Computed values

rhombohedral RuCo2Ni2Si10 (R3m), uniaxial strain ε = +2.4% along [0001] | DFT-PBEsol | theoretical band-gap energy: 0.00 eV
monoclinic Si2C3 (C2/m), +2% [100] uniaxial strain, lateral dimensions fixed | B1WC | theoretical band-gap energy: 2.02 eV
rhombohedral RbYIn2Cl6 (R3) | GW (G0W0 from r²SCAN) | theoretical band-gap energy: 5.99 eV
trigonal MoSnS2Te2 (P-3m1) | HSEsol | theoretical band-gap energy: 0.00 eV
delafossite PdCoO2, [1-100]–[0001] shear strain: +1.5% | rev-vdW-DF2 | theoretical band-gap energy: 0.00 eV [measured: unstrained PdCoO2 (R-3m): band gap 0 eV (a metal, no gap)]
orthorhombic Cs3AuGe4 (Pmmn), -1.2% isotropic strain within the (001) plane | HSE06@PBE | theoretical band-gap energy: 1.31 eV
tetragonal Nb2Rh2GaBi (I-42d) | vdW-DF2 | theoretical band-gap energy: 0.39 eV
trigonal Sn3Pt2Se10 (P-3m1) | rev-vdW-DF2 | theoretical band-gap energy: 0.00 eV
cubic Pd4Mg3Al (Im-3m) | HSE12s | theoretical band-gap energy: 0.00 eV
monoclinic Mg3SnSi2O8 (C2/m) | evGW0@PBEsol | theoretical band-gap energy: 3.97 eV
trigonal CuSc2AlO5 (P3m1) | DFT (r2SCAN) | theoretical band-gap energy: 0.35 eV
C12H10CuN12 (P-1), +1.5% biaxial strain in the (001) plane, other dimensions held | HSE06+D3(BJ) | theoretical band-gap energy: 3.78 eV